Simulation summary

Fe<sub>3</sub>CrO<sub>6</sub> (Cm); r²SCAN; largest atom-resolved magnetic moment 3.72 μB; saturation magnetization 0.22 T; min(E<sub>non</sub>-FM) − E<sub>FM</sub> -284 meV per magnetic atom
lithium metaborate (Pna2<sub>1</sub>), start: r²SCAN; GW (G0W0@r2SCAN); theoretical E<sub>gap</sub> 11.6 eV; vs lab value: LiBO2 (P21/c): optical gap = 7.56 eV (vacuum-UV transmission cutoff)
Li<sub>2</sub>Sr<sub>2</sub>W<sub>3</sub>O<sub>12</sub> (P1); HSE06; volume 15 Å³ per atom
La<sub>3</sub>CI<sub>6</sub> (P-1); DD-r2SCANH with spin-orbit coupling; theoretical E<sub>gap</sub> 1.7 eV
NiPuO<sub>2</sub>(OH)<sub>4</sub>·2H<sub>2</sub>O (I4); r2SCAN+rVV10; magnetization M 0.2 μ_B/atom
YMoBO6 (P21); r2SCAN+rVV10; volume 11 Å³ per atom
NiFeO(PO4) (C2/c), transition: Néel; PBE force theorem, Monte Carlo; Néel temperature T_N from force-theorem exchange parameters 442 K
Lu2MgSe4 (Fd-3m); r²SCAN; shear elastic modulus 23 GPa; Young's modulus E 61 GPa
K2CuAuCl6 (C2/m); r2SCAN+rVV10; volume 26 Å³ per atom
V<sub>6</sub>SbTe (Pm-3); r²SCAN; shear elastic modulus 99 GPa; Young's modulus E 253 GPa
GdIr<sub>3</sub>Be<sub>2</sub> (P6/mmm); r²SCAN; formation energy from the elements -0.7 eV per atom
CdZn<sub>2</sub>V<sub>6</sub>O<sub>12</sub> (I4<sub>1</sub>/a); r2SCAN+U; volume 11 Å³ per atom